Computed values

zinc-blende AlP [F-43m], at 6 GPa by DFT-PBEsol (remark: without LO-TO splitting) -> highest zone-center phonon frequency 468 cm⁻¹ [experimental value: AlP (zincblende, F-43m) at ambient pressure: zone-centre TO phonon = 439.4 cm⁻¹ (single crystal)]
TiBiSc2O6 [R32] by PW91 -> largest spin moment on one atom 0.340 μB
Cs2AuCoF6 [Fm-3m] by DFT-PBEsol (remark: doubtful) -> calculated band gap 0.19 eV
Al3As2P [P3m1] by DFT (LDA) -> bulk modulus 80 GPa
W3MoGeSi7 [Cm] by DFT (r2SCAN) -> volume 13.6 Å³ per atom
ThS [Fm-3m] by DFT-PBEsol -> volume 22.6 Å³ per atom [experimental value: volume = 22.80 Å³/atom (diffraction)]
GeBi2Te4, sheet by SCAN -> mean electron effective mass 0.09 electron masses
CrRe2MoO12 [P4mm] by DFT-PBEsol -> volume 13.1 Å³ per atom
GeBiSb3Te7 [P3m1] by TPSS -> calculated band gap 0.23 eV
ScPb2TaO6 [Pmm2] by hybrid DFT (HSE06) -> calculated smallest direct gap 3.807 eV
Cd3SeTe2 [Imm2], applied [010]–[100] shear of +3.6% by DFT-PBEsol -> mean distance to the nearest neighbour 2.690 Å, shortest distance from Cd to its first shell of neighbours 2.634 Å, longest distance from Cd to its first shell of neighbours 2.803 Å
ZrTaC2 [R-3m], +2.4% axial strain along [0001] at fixed cross-section by r2SCAN+rVV10 -> density of states within about 0.2 eV of the Fermi level 0.272 states/eV per atom, mean Fermi velocity 7.702 10⁵ m/s
zirconium germanate (ZrGeO4) [Pmn2_1] by DFT-PBE -> density 5.519 g/cm³, mean distance to the nearest neighbour 1.962 Å, lattice constant a 3.122 Å, lattice constant b 9.409 Å, lattice constant c 4.667 Å, mean distance from the Zr site to its 6 nearest neighbours 2.096 Å
face-centered cubic ruthenium by DFT-PBEsol (remark: doubtful) -> mean Fermi velocity 6.936 10⁵ m/s
HfSiO4 [P2], +3% shear strain between [001] and [010] by DFT-PBEsol -> mean distance to the nearest neighbour 1.709 Å, shortest distance from O to its first shell of neighbours 1.617 Å, longest distance from O to its first shell of neighbours 1.935 Å
TaMoS3Se [P3m1] by PBE+D3(BJ) -> density of states within about 0.2 eV of the Fermi level 0.427 states/eV per atom